Simulation summary

According to PBEsol, GaPd2Sr2 (Immm, no. 71) has a wavenumber of the lowest-lying optical phonon at the Brillouin zone centre (negative if imaginary) of 91.51 cm-1.
At the HSE06 level, a neutral selenium antisite on the sulfur site (site 2 of 2) in Pb4S3Se (Cmmm, no. 65) (32-atom cell) shows a computed widest band gap in the vicinity of the Fermi level of 0.770 eV and a computed occupied-unoccupied gap of 0.770 eV.
According to WC, Ga7CdMg (Imm2, no. 44) (remark: doubtful: it includes the strain energy of another functional's geometry) has a heat of formation of -0.03 eV per atom.
At the PET-OMat-S+D3(BJ) (machine-learned potential) level, Ga2TeS (P6_3mc, no. 186) (remark: without LO-TO splitting) shows a highest-frequency Γ mode without LO–TO splitting of 304 cm-1.
At the vdW-DF3-opt2 level, a silver atom occupying a tantalum lattice site in hexagonal TaB2 (1 in 24) shows a N(E) within ~0.4 eV of E_F of 0.312 states/eV per atom.
According to r2SCAN-L, In5AgY (P4/mmm, no. 123) has a N(E) within ~0.4 eV of E_F of 0.420 states/eV per atom.
At the HSE06 level, the (100) facet of Si2CGe (Fmm2, no. 42) (7.0 Å film) shows a computed min. direct gap of 1.316 eV.
According to optB86b-vdW, GaRhU (P-62m, no. 189) has a N(E) within ~0.4 eV of E_F of 1.644 states/eV per atom, a spin polarisation in the vicinity of the Fermi level of 51.99 % and a largest atomic spin magnetic moment of 1.665 Bohr magnetons.
At the mBEEF level, a slab cut parallel to the (001) plane of TaZrSi (about 7 Å thick (on the ordered crystal's own axes), with Ti for the outermost Zr) shows an electron work function of 3.95 eV.
According to PBEsol, zircon-type CrNdO4 has a volume of 13.8 Å³/atom. As measured, CrNdO4 (I41/amd) has a volume of 14.22 Å³/atom (diffraction).
According to PBEsol, the (001) facet of ZrMg (P4/nmm, no. 129) (9.5 Å film) has a N(E) within ~0.2 eV of E_F of 1.395 states/eV per atom.
At the PBEsol+DMFT level, MnZr5Sb3 (P6_3/mcm, no. 193) shows a maximum dynamically screened moment of a d shell in the paramagnetic state of 3.074 Bohr magnetons and a largest instantaneous d-shell magnetic moment of 3.353 Bohr magnetons.
At the HSE06 level, the (11-20) facet of AlInSc4 (P-6m2, no. 187) (7.4 Å film) shows an electron work function of 3.93 eV.
According to r2SCAN+rVV10, the (010) facet of NiGeP3 (Cc, no. 9) (10.6 Å film) has an electron work function of 4.65 eV.
At the PET-MAD-S 1.6 (machine-learned potential) level, InAu4Cu4 (Cm, no. 8) shows a heat of formation of -0.03 eV per atom.
According to PBEsol, a (11-20) film of Mg4PtPdGe2 (about 9 Å thick, with Zn for the outermost Mg) has an average distance from each atom to its closest neighbor of 2.546 Å, a geometric thickness (center to center of the outermost atoms) of 6.733 Å and a substituent–host NN distance in the slab of 2.608 Å.
At the PBEsol level, Pt2PdSi4 (R-3m) shows a C33 of 352.2 GPa, a C44 of 45.72 GPa, a Voigt-Reuss-Hill Poisson ratio ν_VRH of 0.393, a polycrystalline P-wave velocity of 4.938 km s⁻¹, a speed of sound (shear waves, polycrystal) of 2.074 km s⁻¹ and an elastic-constant Debye temperature T_D of 278.5 K.
According to PBEsol+D3(BJ), SiSbS3 (R-3) (remark: doubtful: it includes the strain energy of another functional's geometry) has a heat of formation of -0.51 eV per atom.
At the PBEsol level, an arsenic atom occupying a selenium lattice site (3-fold site) in MnTi4Se8 (R-3m, no. 166) (1 in 16) shows a N(E) within ~0.4 eV of E_F of 0.507 states/eV per atom, a spin polarisation in the vicinity of the Fermi level of 0.33 %, a total magnetic moment per cell of 8.792 Bohr magnetons and a largest atomic spin magnetic moment of 4.005 Bohr magnetons.
According to r2SCAN+SOC, the (010) surface of CsCuAs (C2/m) (6.2 Å film) has a conduction band minimum below the vacuum level of 2.93 eV.
According to rVV10, PtSn4S8Se2 (P3m1, no. 156) has a Hill-averaged shear modulus G_H of 21.27 GPa, an E_VRH of 53.93 GPa, a C11 of 120.6 GPa, a C12 of 36.39 GPa and a C13 of 20.24 GPa.
According to r2SCAN0, a germanium atom occupying a nitrogen lattice site (5-fold site) in Rb2N3I (P4/mbm, no. 127) (1 in 12) (remark: doubtful) has a computed widest band gap in the vicinity of the Fermi level of 1.948 eV.
According to HSE06, AlCr4B6 MAB phase has a N(E) within ~0.4 eV of E_F of 0.222 states/eV per atom.
At the r2SCAN+D3(BJ)+SOC level, a neutral bismuth antisite on the strontium site (site 2 of 4) in Bi4Sr10O3 (I4/mmm, no. 139) (34-atom cell) (remark: doubtful) shows a N(E) within ~0.4 eV of E_F of 0.247 states/eV per atom.